DFT results

We ran PET-OMAD-S (machine-learned potential) on rhombohedral ordered PdTe₁.₂₅Se₀.₇₅ (space group R3) and found that its bulk modulus is 84 GPa.
We ran HSEsol on the (110) surface of AlSb (space group F-43m) (4.4 Å film) and found that its ionization potential is 5.65 eV. Experiment gives it an ionisation energy of 5.22 eV ((110) face).
We ran LDA on O-site N (site 2 of 4) in orthorhombic ordered Ba₀.₅Sr₀.₅RuO₃ (space group Amm2) (substituted fraction x = 1/18) (remark: doubtful) and found that its net spin moment of the cell is 0.002 μB.
When rhombohedral InScO₃ (space group R3c) is calculated with PBEsol, the lattice constant a is 5.410 Å and the lattice constant c is 14.44 Å.
When orthorhombic WTa₃HfC₅ (space group Imm2) is calculated with PET-MAD-S 1.6 (machine-learned potential), the volume is 11.2 Å³/atom.
When orthorhombic ordered Ge₀.₅Si₀.₅O₂ (space group Cmmm) (+1% (001) epitaxial strain, {001} in tetragonal indexing) is calculated with PBEsol, the lattice constant a is 6.145 Å, the lattice constant b is 6.202 Å and the lattice constant c is 2.765 Å.
We ran MACE-MPA-0 (machine-learned potential) on the (11-20) surface of InGaAlP3 (space group P3m1) (6.0 Å film) and found that its surface energy is 0.66 J/m2.
We ran PBEsol on monoclinic Al₄GaInAs₄Sb₂ (space group Cm) and found that its theoretical band gap is 0.73 eV.
When monoclinic ordered Sb₂Se₁.₅Te₁.₅ (space group Pm) is calculated with PBE+D3(BJ), the mean spacing of the layers is 12.30 Å.
When a neutral Pb vacancy in cubic PbSnTa₆ (space group Pm3̄) (32-site supercell) is calculated with PBEsol (remark: doubtful: the average over energy may be far from the value at the Fermi level itself, and can even change the other way), the density of states within about 0.4 eV of the Fermi level is 1.016 states/eV per atom.
We ran SevenNet-0+D3(BJ) (machine-learned potential) on a neutral O vacancy (site 3 of 3) in monoclinic GeSi₂O₆ (space group C2) (36-atom supercell, elemental reference states) and found that its formation energy is 4.55 eV.
We ran PBEsol on P-site S in rhombohedral K₄PCl (space group R3̄m) (substituted fraction x = 1/4) and found that its substitution energy is -2.25 eV.